## CuNi3I8 (#12)
PBE+D3(BJ) results
mean atomic volume: 27.9 Å^3/atom

## Bi3Sb3SeS2Te6 (#8)
MACE-MPA-0+D3(BJ) (machine-learned potential) results
mean atomic volume: 30.4 Å^3/atom

## In4GaP5 (Cm)
GFN1-xTB (tight binding) results
mean atomic volume: 25.6 Å^3/atom

## wurtzite BP
MACE-MPA-0 (machine-learned potential) results
mean atomic volume: 11.8 Å^3/atom
lab value: BP (F-43m): volume = 11.77 Å³/atom (diffraction)

## HfTiZrNbO8 (#3)
SevenNet-l3i5 (machine-learned potential) results
mean atomic volume: 13.6 Å^3/atom

## SiPb (#186)
DFT (PBE) results
mean atomic volume: 30.9 Å^3/atom

## ordered AlAs0.8Sb0.2 (#160)
DFT (PBEsol) results
mean atomic volume: 24.1 Å^3/atom

## InAl2P3 (#156)
r2SCAN meta-GGA results
mean atomic volume: 22.1 Å^3/atom

## In2Ga3AlAsP5 (#8)
MACE-MPA-0 (machine-learned potential) results
mean atomic volume: 23.2 Å^3/atom

## CdHgZnS3 (P3m1)
DFT (PBEsol) results
mean atomic volume: 23.1 Å^3/atom

## Li4SrP2 (#166)
DFT (PBEsol) results
mean atomic volume: 17.3 Å^3/atom

## InGa2Al3P3As3 (#8)
GFN1-xTB (tight binding) results
mean atomic volume: 22.6 Å^3/atom